Calculated properties

formula & symmetry & system & observed & method & remark & result \\
\hline
Zn2GaAl & C2/m & at 4 GPa & - & DFT-r2SCAN & without LO-TO splitting & maximum zone-center phonon frequency (no LO-TO splitting) 287 1/cm \\
Li4BaP2 & R-3m & - & - & SevenNet-0+D3(BJ) (machine-learned potential) & - & mean atomic volume 18 A^3/atom \\
Fr2AgSbBr2Cl4 & I4/mmm & - & - & DFT-PBEsol & - & elastic Debye temperature θD 150.7 K \\
Sr2LuFeO6 & Fm-3m & - & - & LAK & not the ground state & net magnetization 0.3 μB per atom \\
Bi2P2Te4IBr3 & Cm & - & - & DFT (LDA) & - & harmonic average of the effective mass of holes over crystal directions 0.613 m₀ \\
Cs3Li2I5 & Imm2 & - & - & DFT-r2SCAN & - & unit cell dimension a 4.707 angstrom; lattice constant b 27.37 angstrom; lattice parameter c 6.635 angstrom; ρ 4.069 g/cm3; mean nearest-neighbour (NN) spacing 3.237 angstrom \\
Hf2Pt2Se7Te & P3m1 & - & - & HISS+SOC & - & calculated Eg^dir 1.332 eV \\
Ti3AuAl2 & P4/mmm & on the lattice of Ti3CuAl2 & - & DFT-PBEsol & - & intrinsic resistivity at 300 K 23 μΩ cm \\
ZrCuSn & P-6m2 & on the lattice of ZrCuGa & - & DFT-r2SCAN & - & mean nearest-neighbour (NN) spacing 2.560 angstrom; mean Sn-site bond distance (CN = 3) 2.434 angstrom \\
KAuSe2 & P4/mbm & -3% biaxial strain in the (100) plane & - & r2SCAN+D3(BJ) & - & strain energy 11.32 meV/atom; mean in-plane stress (negative in compression) -2.309 GPa \\
Ti3Ru & Cmcm & - & - & DFT-PBEsol & - & mean atomic volume 15 A^3/atom \\
Ru2NiGa & P4/mmm & - & - & DFT-HSE06 & - & second-order elastic constant C13 216.1 GPa; second-order elastic constant C33 355.1 GPa; second-order elastic constant C44 186.0 GPa; Voigt-Reuss-Hill Poisson ratio ν_VRH 0.283; longitudinal wave velocity of the polycrystalline aggregate 6.315 km/s; vt (polycrystal) 3.471 km/s \\
CsCdClBr2 & P21/m & - & - & r2SCAN+D3(BJ)-ATM & - & mean atomic volume 34 A^3/atom \\
GeSiO4 & Cmmm & - & - & HISS & - & calculated Eg 6.6 eV \\
Al2ZrN2 & R-3m & - & - & HSE06+D3(BJ) & - & formation energy from the elements -1.2 eV per atom \\
HfRu2P2 & I4/mmm & - & - & MACE-MPA-0 (machine-learned potential) & without LO-TO splitting & maximum zone-center phonon frequency (no LO-TO splitting) 468 1/cm \\
Li2MgCdBiSb & Pmm2 & - & - & DFT-HSE06 & doubtful: it includes the strain energy of another functional's geometry & Li2MgCdBi2–Li2MgCdSb2 mixing energy (P-4m2 endmembers as reference) 1.906 meV/atom \\
LaZn2Sb & P4/mmm & - & - & MACE-MPA-0 (machine-learned potential) & - & minimum optical phonon frequency ω_min at the Γ point (imaginary modes negative) -29.50 1/cm \\
Hf3TiGe2 & Fmm2 & - & - & DFT-r2SCAN & - & average distance d_avg from Ti to the 15 nearest atoms 3.163 angstrom \\
CaScNi2Ga2 & P-3m1 & - & - & DFT-PBEsol & without LO-TO splitting & maximum zone-center phonon frequency (no LO-TO splitting) 250 1/cm \\
Ca4TeSIBr & P2/m & - & - & PET-OMat-S (machine-learned potential) & - & mean atomic volume 30 A^3/atom \\
Cs2SiCl5I & I4mm & - & - & AM05 & - & harmonic average of the effective mass of holes over crystal directions 1.160 m₀ \\
LiCdSb & P63mc & - & - & DFT-PBEsol & - & second-order elastic constant C44 15.29 GPa; Voigt-Reuss-Hill Poisson ratio ν_VRH 0.327; longitudinal wave velocity of the polycrystalline aggregate 3.353 km/s; vt (polycrystal) 1.700 km/s; elastic Debye temperature θD 198.0 K \\
IrCu & Pm-3m & - & - & vdW-DF2 & - & DOS within ~0.2 eV of EF 2.078 states/eV per atom; average electron speed at the Fermi level 2.742 10⁵ m/s; second-order elastic constant C11 172.5 GPa; second-order elastic constant C12 172.9 GPa; second-order elastic constant C44 91.43 GPa \\
ReSTe & P-6m2 & - & - & r2SCAN+rVV10 & - & formation energy from the elements -0.1 eV per atom \\
CsCuI2 & P4/nmm & - & - & PET-MAD-S 1.6 (machine-learned potential) & without LO-TO splitting & maximum zone-center phonon frequency (no LO-TO splitting) 156 1/cm \\
Ga4AlP4As & Imm2 & - & - & GFN1-xTB (tight binding) & - & minimum optical phonon frequency ω_min at the Γ point (imaginary modes negative) 59.88 1/cm \\
MgZnO2 & P4/nmm & -3% biaxial strain in the (001) plane & - & rigid-ion Morse (force field) & - & strain energy 20.33 meV/atom; mean in-plane stress (negative in compression) -12.65 GPa \\
YCuOSe & P4/nmm & - & a = 3.879, c = 8.731 Å (tetragonal layered LaCuOS-type, powder XRD) & DFT-r2SCAN & - & unit cell dimension a 3.871 angstrom; lattice parameter c 8.740 angstrom; ρ 6.274 g/cm3; mean nearest-neighbour (NN) spacing 2.368 angstrom; minimum first-shell distance around O 2.234 angstrom; first-shell O bond distance (max.) 2.234 angstrom \\
CdGaAsS & R3m & +1% biaxial strain in the (0001) plane & - & GW (G0W0 from HSE06) & - & calculated Eg 1.7 eV \\
CuBiTiS4 & Imma & on the lattice of CuBiHfS4 & - & PBEsol+DMFT & - & maximum dynamically screened moment of a d shell in the paramagnetic state 0.055 Bohr magnetons; max. d-shell μ_inst 1.467 Bohr magnetons; quasiparticle mass enhancement 1.092 \\
AsF3 & Pna21 & at 1.5 GPa & - & PET-MAD-S 1.6+D3(BJ) (machine-learned potential) & - & minimum optical phonon frequency ω_min at the Γ point (imaginary modes negative) 13.56 1/cm \\